DFT results

crystal	space group	case	method	remark	result	expt.
Cu2NiO4	Imma	(001) plane strained biaxially by -1.5%, remaining dimensions unchanged	PBE	-	density of states N(E) averaged over approximately E_F ± 0.4 eV 0.665 states/eV per atom; E_strain 5.423 meV/atom; average in-plane normal stress (+ tensile, − compressive) -5.470 GPa	-
MgZn4O5	Cm	(100) biaxial strain, ε = +1%	r²SCAN	-	a-axis lattice constant 10.69 angstrom; b-axis lattice constant 3.264 angstrom; unit cell dimension c 7.972 angstrom; crystallographic density D_x 5.082 g cm⁻³; mean nearest-neighbour (NN) spacing 1.974 angstrom; shortest Mg–X distance (X in the first shell) 1.965 angstrom	-
TaMoSe4	P-6m2	uniaxial [11-20] strain of +1.6%	PBEsol	-	density of states N(E) averaged over approximately E_F ± 0.2 eV 0.432 states/eV per atom	-
Pt4In5Ga3	P-43m	-	LDA	doubtful	density of states N(E) averaged over approximately E_F ± 0.4 eV 0.373 states/eV per atom	-
In3Ga	Cmmm	-	PBEsol	without LO-TO splitting	highest phonon wavenumber at q = 0 (without LO–TO splitting) 127 cm^-1	-
SnSiC2	P-6m2	-	r²SCAN	doubtful	hole eff. mass (directional harmonic avg.) 0.310 m₀	-
NaMnSi2O6	C2/c	-	r²SCAN	-	net magnetization 0.40 μ_B/atom	-
TaW3GeSi7	Cm	+1.5% uniaxial strain along [010]	r²SCAN	-	atomic volume 14.0 A^3/atom	-
IrMoO4	Cmmm	under 10 GPa pressure	PBE	not the ground state	net magnetization 0.16 μ_B/atom	-
CuZnS2	P-4m2	-	PET-OMat-S (machine-learned potential)	without LO-TO splitting	highest phonon wavenumber at q = 0 (without LO–TO splitting) 300 cm^-1	-
Mn2CoPt	P4/mmm	keeping the Mn2CoNi lattice	LDA	-	density of states N(E) averaged over approximately E_F ± 0.2 eV 1.508 states/eV per atom; average v_F 2.239 10⁵ m/s; spin polarization P close to the Fermi level -5.96 %; largest atomic spin magnetic moment 2.394 μ_B	-
CoCu	P-6m2	-	PBEsol	-	net magnetization 0.79 μ_B/atom	-
ZrTa2	I4/mmm	uniaxial [001] strain of +1.5%	EAM (force field)	-	lowest optical phonon frequency at Γ (imaginary shown as negative) 122.9 cm^-1	-
Au3As	Pm-3m	-	PBE+D3	-	atomic volume 17.6 A^3/atom	-
rock-salt SnTe	Fm-3m	+1.6% uniaxial strain along [110]	LDA	-	atomic volume 31.0 A^3/atom	unstrained SnTe (Fm-3m): volume 31.11 Å³/atom (diffraction)
MgSiO3	Imm2	Imm2 starting structure	SevenNet-0 (machine-learned potential)	-	incompressibility 160 GPa	MgSiO3 (GdFeO3-type perovskite, Pnma): bulk modulus 254 GPa (isothermal, from high-pressure compression)
NaVGe3O8	P-1	-	PBE+U	-	a-axis lattice constant 7.612 angstrom; b-axis lattice constant 8.004 angstrom; unit cell dimension c 8.286 angstrom	-
trigonal Te	-	(0001) plane strained biaxially by +1.5%, remaining dimensions unchanged	SevenNet-l3i5+D3(BJ) (machine-learned potential)	without LO-TO splitting	highest phonon wavenumber at q = 0 (without LO–TO splitting) 106 cm^-1	unstrained Te (crystalline tellurium, P3121): highest zone-centre phonon 142 cm⁻¹ (Raman scattering)
TaZr2SnSe3S5	P3m1	-	PBE	-	density of states N(E) averaged over approximately E_F ± 0.4 eV 0.429 states/eV per atom	-
simple cubic Bi	-	under 0.5 GPa pressure	WC	-	atomic volume 33.2 A^3/atom	Bi (R-3m) at ambient pressure: volume 35.38 Å³/atom (diffraction)
SnSi2O6	C222	-	HSEsol	-	calculated lowest direct bandgap 5.066 eV	-
SiC	F-43m	keeping the GeC lattice	HSE06@PBE	-	calculated electronic band gap 2.34 eV	unstrained SiC (3C, F-43m): band gap 2.4 eV (indirect, low temperature)
MgHgSeTe	Pmm2	-	PBE	without LO-TO splitting	highest phonon wavenumber at q = 0 (without LO–TO splitting) 257 cm^-1	-
Ba3Bi2O6	I4/mmm	-	PBEsol	-	calculated lowest direct bandgap 0.903 eV	-
Ge5SiN8	I-4	-	PBEsol	-	lowest optical phonon frequency at Γ (imaginary shown as negative) 152.9 cm^-1; average ε_∞ 5.597; directionally averaged long-wavelength refractive index 2.366; birefringence (n_e − n_o) -0.003	-
TiTaNb2Ni8	R3m	-	PBEsol	-	E_form -0.26 eV/atom	-
wurtzite CdTe	P63mc	under 1 GPa pressure	vdW-DF-cx	-	atomic volume 33.6 A^3/atom	CdTe (F-43m) at ambient pressure: volume 34.01 Å³/atom (diffraction)
Ti6VC2N5	R3m	+0.5% biaxial strain in the (0001) plane	PET-OMat-S (machine-learned potential)	-	E_strain 0.760 meV/atom; average in-plane normal stress (+ tensile, − compressive) 2.515 GPa	-
RbAsF6	R-3	-	PBEsol	-	calculated electronic band gap 5.29 eV	-
Na4ZrCO6	C2	+1.5% biaxial strain in the (010) plane	PBE0@PBE	-	calculated lowest direct bandgap 5.884 eV	-
Ge3Si3N8	Pm	uniaxial [001] strain of -2%	PBEsol	-	electron effective mass m* 0.36 m₀	-
KNaInHg	P4/nmm	on the lattice of SrNaInHg	PW91	-	density of states N(E) averaged over approximately E_F ± 0.2 eV 0.647 states/eV per atom	-